DFT results

Q: What does RS-DDH give for BeMgO2 (I-42d)?
A: The calculated electronic band gap is 7.9 eV.

Q: What does evGW0@r2SCAN give for monoclinic ferrocene (C10H10Fe) (at 4 GPa)?
A: The calculated electronic band gap is 5.0 eV.

Q: What does r²SCAN give for MgLa2NiIn (P4/mmm) (+1.5% shear strain between [110] and [001])?
A: The calculated electronic band gap is 0.0 eV.

Q: What does HSE06 give for Ag3GeF7 (R3m) (on the lattice of Ag3TiF7)?
A: The calculated electronic band gap is 2.7 eV.

Task: estimate the HSE03 result for SrNbB4 (P6/mmm).
Answer: calculated electronic band gap 0.0 eV

Q: What does DD-RSH-CAM give for Ag3SO4F (P-43m) (-2.4% biaxial strain in the (001) plane)?
A: The calculated electronic band gap is 4.4 eV.

Q: What does HSE06 give for Cd5Al2 (I4/mmm) (at 2.5 GPa)?
A: The calculated electronic band gap is 0.0 eV.

Q: What does HISS give for Au4Ga3Sb3 (P3m1)?
A: The calculated electronic band gap is 0.0 eV.

Task: estimate the HISS result for Nb4W2CoCu (R-3m).
Answer: calculated electronic band gap 0.0 eV

Task: estimate the HSE06 result for NaHgSe (C2/m).
Answer: calculated electronic band gap 1.9 eV

Task: estimate the HSE06 result for Y2TeS (R3m).
Answer: calculated electronic band gap 0.0 eV

Q: What does HSE06+D3(BJ) give for C2N2Se (Cmce) (at 6 GPa)?
A: The calculated electronic band gap is 4.1 eV.

Task: estimate the HSE06+D3 result for PNO2F6 (C2/m).
Answer: calculated electronic band gap 5.7 eV

Q: What does LDA give for RhCu4Al5 (C2/m)?
A: The calculated electronic band gap is 0.0 eV.

Q: What does HSE06 give for PuSi3 (Pm-3m) (remark: not the ground state)?
A: The calculated electronic band gap is 0.0 eV.

Q: What does LDA give for KSnS2 (R-3m)?
A: The calculated electronic band gap is 0.0 eV.

Task: estimate the optPBE-vdW result for Cr3Si-type Nb3Pt.
Answer: calculated electronic band gap 0.0 eV
Measurements on Nb3Pt (Pm-3n) find a band gap of 0 eV (A15, a metal, no gap).

Q: What does AM05 give for NaCl-type cadmium telluride (-0.75% biaxial strain in the (110) plane)?
A: The calculated electronic band gap is 0.0 eV.
Experimentally, unstrained CdTe (zincblende, F-43m) has a band gap of 1.49 eV (298 K, direct).

Task: estimate the LDA result for Al6AsP5 (Cm).
Answer: calculated electronic band gap 1.5 eV

Q: What does HSE06 give for ScAgO2 (P3m1)?
A: The calculated electronic band gap is 3.2 eV.
Experimentally, ScAgO2 (R-3m) has an optical gap of 3.8 eV (powder, diffuse reflectance).

Task: estimate the PBEsol result for Cu4Ga (I4/m).
Answer: calculated electronic band gap 0.0 eV

Task: estimate the SOGGA11-X result for Cu2ZnSnSe4 (Pmn21).
Answer: calculated electronic band gap 2.5 eV
Experiment gives Cu2ZnSnSe4 (kesterite, I-4) a band gap of 1.0 eV (approximate value).

Q: What does LDA give for HfNbCPb (P-3m1)?
A: The calculated electronic band gap is 0.0 eV.

Task: estimate the ωB97X result for hexagonal LiO (P63/mmc) (-1.5% biaxial strain in the (10-10) plane).
Answer: calculated electronic band gap 10.2 eV
Experimentally, unstrained LiO (P63/mmc) has an optical gap of 3.0 eV (powder, 295 K, UV/Vis diffuse reflectance).